{"formula": "orthorhombic lanthanum scandium oxide", "xc": "r2SCAN+U ΔSCF, scaled to measurement", "estimated energy of Ce³⁺'s lowest 4f-5d absorption [eV]": 3.90}
{"formula": "calcium monoaluminate", "sg": "P21/m, No. 11", "xc": "PBEsol ΔSCF, scaled to measurement", "estimated energy of Ce³⁺'s lowest 4f-5d absorption [eV]": 3.20}
{"formula": "RbSr(CO3)F", "sg": "P-6m2, No. 187", "xc": "r2SCAN+U ΔSCF, scaled to measurement", "estimated energy of Ce³⁺'s lowest 4f-5d absorption [eV]": 3.87}
{"formula": "Sr3Ga2N4", "sg": "Pnna", "xc": "PBEsol ΔSCF, scaled to measurement", "estimated energy of Ce³⁺'s lowest 4f-5d absorption [eV]": 2.60}
{"formula": "SrAs2O6", "sg": "P-31m, No. 162", "xc": "r2SCAN+U ΔSCF, scaled to measurement", "estimated energy of Ce³⁺'s lowest 4f-5d absorption [eV]": 3.76}
{"formula": "BaY2O4", "sg": "Pnma", "case": "site: Ba", "xc": "r2SCAN+U ΔSCF, scaled to measurement", "estimated energy of Ce³⁺'s lowest 4f-5d absorption [eV]": 3.01}
{"formula": "Sr3Ga2O6", "sg": "R-3, No. 148", "case": "site: Sr2", "xc": "r2SCAN+U ΔSCF, scaled to measurement", "remark": "in a strongly distorted host", "estimated energy of Ce³⁺'s lowest 4f-5d absorption [eV]": 3.14}
{"formula": "NaGdSe2", "sg": "R-3m, No. 166", "xc": "PBEsol ΔSCF, scaled to measurement", "estimated energy of Ce³⁺'s lowest 4f-5d absorption [eV]": 2.72}
{"formula": "BaCaMg2P2F2", "sg": "P4/nmm", "xc": "r2SCAN+U ΔSCF, scaled to measurement", "estimated energy of Ce³⁺'s lowest 4f-5d absorption [eV]": 2.66}
{"formula": "beta-Gd2B4O9", "xc": "r2SCAN+U ΔSCF, scaled to measurement", "estimated energy of Ce³⁺'s lowest 4f-5d absorption [eV]": 4.06}
{"formula": "KGd(CO3)2", "sg": "C2/c, No. 15", "xc": "r2SCAN+U ΔSCF, scaled to measurement", "estimated energy of Ce³⁺'s lowest 4f-5d absorption [eV]": 3.49}
{"formula": "strontium oxyorthosilicate", "sg": "P4/ncc, No. 130", "xc": "r2SCAN+U ΔSCF, scaled to measurement", "estimated energy of Ce³⁺'s lowest 4f-5d absorption [eV]": 2.95}
{"formula": "BaSeO3", "sg": "P21/m", "xc": "PBEsol ΔSCF, scaled to measurement", "estimated energy of Ce³⁺'s lowest 4f-5d absorption [eV]": 3.92}
{"formula": "Ca4ZnO5", "sg": "I4, No. 79", "xc": "PBEsol ΔSCF, scaled to measurement", "estimated energy of Ce³⁺'s lowest 4f-5d absorption [eV]": 2.58}
{"formula": "Gd3Al5O12", "sg": "Ia-3d", "xc": "PBEsol ΔSCF, scaled to measurement", "estimated energy of Ce³⁺'s lowest 4f-5d absorption [eV]": 2.58}
{"formula": "Sr2MgH6", "sg": "P-3m1, No. 164", "xc": "r2SCAN+U ΔSCF, scaled to measurement", "estimated energy of Ce³⁺'s lowest 4f-5d absorption [eV]": 3.28}